Simulation summary

Task: estimate the PET-MAD-S 1.6 (machine-learned potential) result for ordered Sn<sub>0.5</sub>Si<sub>0.25</sub>Ge<sub>0.25</sub>O<sub>2</sub> (Immm) (-1.5% biaxial strain in the (001) plane).
Answer: atomic volume 10.0 A^3/atom

Q: What does PET-OMat-S (machine-learned potential) give for Mg<sub>4</sub>CdZnO<sub>6</sub> (P-3m1) (remark: without LO-TO splitting)?
A: The maximum zone-center phonon frequency (no LO-TO splitting) is 619 cm-1.

Task: estimate the DFT (LDA) result for ordered CsSnCl<sub>1.5</sub>Br<sub>1.5</sub> (P4mm).
Answer: harmonic average of the effective mass of holes over crystal directions 0.148 m0

Q: What does SevenNet-l3i5 (machine-learned potential) give for Co6PtNi (P-6m2)?
A: The formation energy is -0.02 eV per atom.

Q: What does DFT-PBEsol give for 14H-SiC (+3% biaxial strain in the (10-10) plane)?
A: The c-axis lattice parameter is 36.37 Å, the crystallographic density D<sub>x</sub> is 3.050 g/cc, the average nearest-neighbor distance is 1.898 Å, the min. Si–1NN distance is 1.898 Å, the maximum first-shell bond length around silicon is 1.946 Å and the strain along the (10-10) plane normal is -0.986 %.
Experimentally, unstrained SiC (6H, P63mc) has a density of 3.21 g/cm³. Experimentally, unstrained SiC (P3m1) has a = 3.08, c = 35.277 Å (diffraction).

Q: What does PET-OMAD-S (machine-learned potential) give for GePbCSn (P-4m2) (-1.6% biaxial strain in the (001) plane)?
A: The E<sub>strain</sub> is 3.172 meV per atom and the avg. in-plane stress (+ = tension) is -1.409 GPa.

Task: estimate the DFT-PBEsol result for InBN<sub>2</sub> (P3m1) (on the lattice of GaBN2).
Answer: static dielectric constant κ 13.9

Task: estimate the DFT-PBEsol result for Mg3GaP (Pm-3m).
Answer: bulk elastic modulus 45 GPa

Task: estimate the DFT-PBE result for AgCu<sub>4</sub>In (P-6m2).
Answer: DOS within ~0.2 eV of E<sub>F</sub> 0.313 states/eV per atom

Task: estimate the DFT-r2SCAN result for Cs<sub>6</sub>NiO<sub>4</sub> (P6<sub>3</sub>mc).
Answer: max. atomic spin moment m<sub>s</sub> 1.620 Bohr magnetons

Q: What does DFT-PBEsol give for a sheet of BiSbTe3 (remark: without LO-TO splitting)?
A: The maximum zone-center phonon frequency (no LO-TO splitting) is 171 cm-1.

Q: What does DFT-PBE give for Nb<sub>4</sub>CAs<sub>3</sub> (P3m1)?
A: The DOS within ~0.4 eV of E<sub>F</sub> is 0.516 states/eV per atom.